Computed values

According to GGA-PBE, BaSrTiSnO6 (space group Pmm2) has a theoretical band gap of 2.95 eV. At the GGA-PBE level, BiGe₂SbTe₅ (space group Cm, no. 8) (remark: doubtful: the gap is so narrow that the bands may be crossed or inverted) shows a theoretical band gap of 0.09 eV. According to HSE06@PBE, Al₇AsP₃Sb₃ (space group P1, no. 1) has a theoretical band gap of 1.80 eV. At the r²SCAN level, the (010) surface of GaAl2As3 (space group Imm2) (6.0 Å film) shows a theoretical band gap of 0.52 eV. According to LDA, Cl₂HfN₂Ti (space group P2₁/m, no. 11) has a theoretical band gap of 0.99 eV. According to rev-vdW-DF2, B20 GeRu(001) surface (space group P2₁3, no. 198) (7.3 Å film) has a theoretical band gap of 0.00 eV. Experiment gives bulk GeRu (B20 cubic, P213) a band gap of 0.15 eV (ceramic, electrical resistivity). According to GGA-PBE, a two-dimensional (2D) nanosheet of Hf₂S₅SeZr (space group Cm, no. 8) (1 layer) has a theoretical band gap of 0.97 eV. According to PBE0@PBE, beta-OPb has a theoretical band gap of 3.71 eV. When it is measured, the band gap is 2.7 eV (orthorhombic, indirect). At the PBE0@PBE level, 3C-CSi(110) surface (7.8 Å film, hydrogen-capped) shows a theoretical band gap of 3.69 eV. Experimentally, bulk CSi (3C, F-43m) has a band gap of 2.36 eV (298 K). At the r²SCAN level, Al₃Ni(010) surface (space group C2/m, no. 12) (5.6 Å film) shows a theoretical band gap of 0.00 eV. Experimentally, bulk Al3Ni (Pnma) has a band gap of 0 eV (metallic, no gap). At the GGA-PBE level, AlGaIn₂P₄Sn₈ (space group P6̄m2, no. 187) shows a theoretical band gap of 0.00 eV. According to GGA-PBE, chalcopyrite AlCuS₂(110) surface (9.4 Å film) has a theoretical band gap of 1.50 eV. In experiments on bulk AlCuS2 (chalcopyrite, I-42d), the band gap is 3.49 eV (300 K, direct, electroreflectance). According to LDA, a sheet of Ge2SSe (space group P21/m) (2 layers) has a theoretical band gap of 1.12 eV. Experimentally, bulk Ge2SSe (alloy, Pnma) has a band gap of 1.38 eV (polarised absorption and photoreflectance). At the HSE06@PBE level, wurtzite MgTe shows a theoretical band gap of 3.24 eV. Experimentally, it has a band gap of 3.49 eV (β, wurtzite, direct). At the r²SCAN level, fluorite-type BaCl₂(110) surface (7.7 Å film) shows a theoretical band gap of 5.31 eV. At the RPBE level, HfTa2NbC4 (space group P-1) shows a theoretical band gap of 0.00 eV. At the optB88-vdW level, ordered Zr₀.₅Ti₀.₅O₂(100) surface (space group Pmn2₁, no. 31) (7.8 Å film) shows a theoretical band gap of 3.88 eV. When bulk Zr0.5Ti0.5O2 (alloy, Pbcn) is measured, the band gap is 3.65 eV (diffuse reflectance at room temperature). According to HSE06@PBE, the (110) surface of chalcopyrite MgSiP2 (space group I-42d) (4.1 Å film) has a theoretical band gap of 2.02 eV. As measured, bulk MgSiP2 (chalcopyrite, I-42d) has a band gap of 2.03 eV (298 K, pseudodirect, E perpendicular to c, photoconductivity). According to HSE06@PBE, LaOS(110) surface (space group Cmce, no. 64) (8.2 Å film) has a theoretical band gap of 3.00 eV. As measured, LaOS (Cmce) has an optical gap of 2.56 eV (the onset of absorption within the sulphur pairs, at an unstated temperature, by diffuse reflectance, on a powder). At the HSE06@PBE level, a two-dimensional (2D) nanosheet of 1T-HfS₂ (5 layers) shows a theoretical band gap of 1.88 eV. Experimentally, bulk HfS2 (1T layered, P-3m1) has a band gap of 2.0 eV. According to GGA-PBE, a (100) slab of Mo₃Ti₂ (about 13 Å thick ({211} on the underlying cubic axes), with Nb for the outermost Ti) has a theoretical band gap of 0.00 eV. At the GGA-PBEsol level, Al₃As₄In₂Sb (space group Cm, no. 8) shows a theoretical band gap of 0.65 eV. According to GGA-PBEsol, the (110) surface of rock-salt NaBr (space group Fm-3m) (10.6 Å film) has a theoretical band gap of 3.54 eV. As measured, bulk NaBr (Fm-3m) has a band gap of 7.7 eV (single crystal). At the HSE06@PBE level, Mg₃P₂(112̄0) surface (space group P3̄m1, no. 164) (10.3 Å film) shows a theoretical band gap of 1.51 eV. When bulk Mg3P2 (Ia-3) is measured, the band gap is 1.6 eV (approximate value). At the GGA-PBEsol level, ordered Hf₀.₅Ti₀.₅O₂(110) surface (space group I4₁md, no. 109) (7.1 Å film) shows a theoretical band gap of 2.53 eV. In the lab, Hf0.5Ti0.5O2 (orthorhombic, Pbcn) shows an optical gap of 3.42 eV (film, as deposited, indirect allowed transition, XPS Hf:Ti 0.48:0.52, optical absorption). According to LDA, AsW(101̄0) surface (space group P6₃mc, no. 186) (7.9 Å film) has a theoretical band gap of 0.00 eV. According to GGA-PBE, a (100) film of ScInN2 (about 10 Å thick ({110} on the underlying cubic axes)) has a theoretical band gap of 0.00 eV. At the BLYP level, As₂Ga₃Sb(100) surface (space group I4̄m2, no. 119) (4.2 Å film) shows a theoretical band gap of 0.99 eV. At the RPBE level, chalcopyrite As₂BeSn (space group I4̄2d, no. 122) shows a theoretical band gap of 0.83 eV. At the HSEsol level, ScSbSe2Te (space group R3m) shows a theoretical band gap of 0.72 eV. According to GGA-PBE, Cu₃Ni (space group Pmmm, no. 47) has a theoretical band gap of 0.00 eV. Experimentally, Cu0.75Ni0.25 (alloy, Fm-3m) has a band gap of 0 eV (metallic, no gap). According to HSE06@PBE, monoclinic Ga₂O₃(100) surface (11.9 Å film) has a theoretical band gap of 3.99 eV. Experiment gives bulk Ga2O3 (β, C2/m) an optical gap of 4.7 eV (single crystal, (100) face, UV transmission).